1. ordered Zr$_{0.5}$Ti$_{0.5}$N (110) surface [#123], 4.4 Å film: DFT (LDA) theoretical band gap 0.00 eV
2. NaYS$_2$ [#166]: HSE06@PBE theoretical band gap 3.37 eV [measured: NaYS2 (R-3m): band gap = 4.01 eV (doped, band edge in photoluminescence excitation)]
3. ordered Ga$_{0.5}$Al$_{0.5}$N [#156]: DFT (LDA) theoretical band gap 2.77 eV
4. phenacite-type Ge$_3$N$_4$: HSE06@PBE theoretical band gap 3.27 eV
5. In$_2$GaSe$_3$ [#8], sheet, 1 layer: PBE+D3(BJ) theoretical band gap 1.57 eV
6. SnSi2O6 [C222]: PBE0@PBE theoretical band gap 5.93 eV
7. rocksalt LiCl [#225]: DFT (PBE) theoretical band gap 6.29 eV [measured: band gap = 9.4 eV]
8. In2GaAlSeS5 [P1]: hybrid DFT (HSE06) theoretical band gap 1.38 eV
9. WSeS, sheet: HSEsol theoretical band gap 2.31 eV
10. Ga$_3$NAs$_2$ [#44]: PBEsol+D3(BJ) theoretical band gap 0.00 eV
11. CoSi$_2$, (111) film, about 9 Å thick, with W for the outermost Si: optB88-vdW theoretical band gap 0.00 eV
12. AgBiSCl$_2$ [#63]: PBEsol0 theoretical band gap 2.62 eV
13. Ga$_2$GeSiO$_7$ [#8]: hybrid DFT (HSE06) theoretical band gap 4.76 eV
14. ordered In$_{0.5}$Ga$_{0.5}$PN$_2$O [#1]: GW (G₀W₀@PBE) theoretical band gap 4.83 eV
15. SnSe, (001) film, about 12 Å thick, with Te for the outermost Se: DFT (LDA) theoretical band gap 0.00 eV
16. HfSnS$_2$Se$_2$ [#6], sheet, 2 layers: rev-vdW-DF2 theoretical band gap 0.00 eV